{"formula": "Tl2Ru2O7 pyrochlore", "xc": "DFT (r2SCAN)", "crystallographic density D_x [g/cm³]": 8.99, "energy above the lowest-energy combination of other phases [meV atom⁻¹]": -5, "cohesive energy [eV atom⁻¹]": 4.35}
{"formula": "Ca4Rh5P5", "sg": "Cmcm", "xc": "Meep, on r²SCAN+rVV10", "extinction ratio of the wire grid at 365 nm [dB]": 17.5, "wire-grid transmittance T at λ = 365 nm [%]": 62}
{"formula": "Na2ZnSiO4", "sg": "Pc", "xc": "DFT (r2SCAN)", "cell volume per atom [Å3/atom]": 12.4, "measured": "volume = 12.51 Å³/atom (diffraction)"}
{"formula": "ZrTa2N", "sg": "I4/mmm", "xc": "DFT (r2SCAN)", "cell volume per atom [Å3/atom]": 15.7}
{"formula": "Sc4Mg3Zn", "sg": "P4/mmm", "case": "gap: HSE06, wavelength: 365, period: 100, width: 30, height: 150", "xc": "Meep, on PBEsol", "extinction ratio of the wire grid at 365 nm [dB]": 15.1, "wire-grid transmittance T at λ = 365 nm [%]": 60}
{"formula": "La5Pt2O12", "sg": "C2/m", "xc": "DFT (r2SCAN)", "ΔE_f [eV atom⁻¹]": -2.72}
{"formula": "Cd4Te3S", "sg": "Pmm2", "xc": "r²SCAN+rVV10", "lattice thermal conductivity along the a axis at 300 K from the Boltzmann transport equation with r2SCAN [W/m-K]": 3.64, "lattice contribution to the thermal conductivity along b at 300 K (Boltzmann transport, r2SCAN meta-GGA) [W/m-K]": 3.05, "κ_ph ∥ c (300 K, BTE, r2SCAN) [W/m-K]": 3.03, "thermal-conductivity-weighted median phonon mean free path at 300 K from r2SCAN BTE calculations [nm]": 131.7, "Tr(κ_L)/3 of the isotopically pure material at 300 K (BTE, r2SCAN functional) [W/m-K]": 3.27, "proportion of heat-carrying phonon scattering due to four-phonon interactions in an r2SCAN BTE calculation at 300 K [%]": 28.2}
{"formula": "K2AgP", "sg": "Cmcm", "xc": "strained cells' levels (r²SCAN, without spin-orbit coupling)", "conduction-band deformation potential [eV]": 1.5}